Computed values

1. indium vanadate in No. 63, -0.8% [100] uniaxial strain: DFT-r2SCAN V/N 14 Å³/atom [measured: unstrained InVO4 (Cmcm): volume 13.53 Å³/atom (diffraction)]
2. HfTiSi in P4/nmm, +2.4% uniaxial strain along [110]: MACE-MPA-0 (machine-learned potential) V/N 17 Å³/atom
3. Ba4Zn3CdSn4 in Imm2: DFT-HSE06 V/N 33 Å³/atom
4. zinc-blende aluminum phosphide: DFT-PBEsol V/N 20 Å³/atom
5. PtCd in No. 129: optB88-vdW V/N 18 Å³/atom
6. HfZrCoNi in No. 38, (001) biaxial strain, ε = +1%: DFT-PBEsol V/N 16 Å³/atom
7. Zn2Si in No. 166: AM05 V/N 16 Å³/atom
8. SiGe3O8 in No. 1: rigid-ion Morse (force field) V/N 20 Å³/atom
9. YGa in No. 63: DFT-HSE06 V/N 24 Å³/atom [measured: volume 23.79 Å³/atom (diffraction)]
10. MoVC in No. 11: r2SCAN+SOC V/N 12 Å³/atom
11. β-CoGa, under 6 GPa: DFT-r2SCAN V/N 11 Å³/atom [measured: CoGa (Pm-3m) at ambient pressure: volume 11.98 Å³/atom (diffraction)]
12. KGaTe2 in No. 122: PET-OMat-S (machine-learned potential) V/N 38 Å³/atom